crystal & symmetry & system & method & remark & result & experiment \\
\hline
Bi1 Ge1 Sc1 Te4 & - & Br-for-Te substitution ($\mathrm{Br_{Te}}$) (next to 3 Bi) in a sheet, 1 in 16 & PBEsol & doubtful: the moment doesn't fit the electron count, so bands are partly filled on this k-mesh & computed largest energy gap near the Fermi level 0.483 eV; computed HOMO-LUMO gap 0.000 eV & - \\
As1 Ga1 Pt5 & P4/mmm & neutral antisite Pt on the As sublattice ($\mathrm{Pt_{As}}$), 28-atom cell & r2SCAN & - & average displacement of first-nearest-neighbor atoms away from the defect site 0.078 Å; max. displacement of host atoms 0.107 Å & - \\
Ga2 P1 Zr6 & P$\bar{6}$2m & - & PET-OMat-S (machine-learned potential) & - & stiffness matrix element C44 67.74 GPa; maximum zone-centre phonon frequency ω$_{max}$ of the modelled cell 367.3 cm⁻¹; Voigt-Reuss-Hill Poisson ratio ν$_{VRH}$ 0.280; polycrystalline P-wave velocity 5.382 km s⁻¹; transverse wave speed c$_T$ in a polycrystalline solid 2.976 km s⁻¹; Debye temperature from elastic wave velocities 363.5 K & - \\
Al2 In1 N4 Sc1 & C2/m & - & PBEsol & doubtful & orientationally averaged effective hole mass (harmonic average) 0.529 m0 & - \\
Fe8 Sn1 Ta3 & R3m & - & PBEsol & - & cell length a 4.773 Å; lattice constant c 23.37 Å; crystallographic density D$_x$ 11.98 g/cc; average nearest-neighbor distance 2.504 Å; mean nearest-neighbour (NN) distance of iron for a coordination number of 6 2.386 Å & - \\
Ir1 La6 Te2 & P31m & neutral Te vacancy ($\mathrm{V_{Te}}$), 27-atom cell & r²SCAN+D3(BJ) & - & average DOS within approximately ±0.4 eV of the Fermi level 1.049 states/eV per atom & - \\
Ga4 Mn1 & R$\bar{3}$m & Ta-for-Mn substitution ($\mathrm{Ta_{Mn}}$), 1 in 6 & HSE06 & doubtful: it includes the strain energy of another functional's geometry & ΔE$_{sub}$ -0.3 eV & - \\
Ag6 La5 Sr1 & - & (010) slab, about 8 Å thick ({110} on the underlying cubic axes), with Cu for the outermost Ag & HSE06 & - & computed E$_{gap}$ 0.0 eV & - \\
Eu1 Ir1 Sn2 & Cmcm & (001) face, 15.0 Å film & HSE06 & - & computed E$_{gap}$ 0.0 eV & - \\
Ce3 Sb5 Ti1 & P6$_3$/mcm & In-for-Sb substitution ($\mathrm{In_{Sb}}$) (8-fold site), 1 in 20 & PBEsol & - & ΔE$_{sub}$ 0.8 eV & - \\
C40 tantalum digermanide & - & - & r2SCAN & - & average volume per atom 16 A^3/atom & volume 15.79 Å³/atom (diffraction) \\
Be2 Hf1 & P6/mmm & Li-for-Be substitution ($\mathrm{Li_{Be}}$), 1 in 24 & PBEsol & - & average DOS within approximately ±0.4 eV of the Fermi level 0.599 states/eV per atom & - \\